Computed values

formula & symmetry & system & functional & remark & result & expt. \\
\hline
LaNbO4 & P-4m2 & - & SevenNet-0 (machine-learned potential) & - & volume 12.6 Å³/atom & LaNbO4 (C2/c): volume 13.95 Å³/atom (diffraction) \\
C2 Nb1 Zr1 & P4/mmm & - & DFT-PBEsol & without LO-TO splitting & top optical phonon 629 cm-1 & - \\
Sn2STe & Cm & -1% uniaxial strain along [100] & DFT-PBE & doubtful: the gap is so narrow that the bands may be crossed or inverted & computed band gap 0.11 eV & - \\
Hf1 O4 Si1 & Fmmm & - & MACE-MPA-0 (machine-learned potential) & - & volume 24.0 Å³/atom & Hf1 O4 Si1 (I41/amd): volume 10.73 Å³/atom (diffraction) \\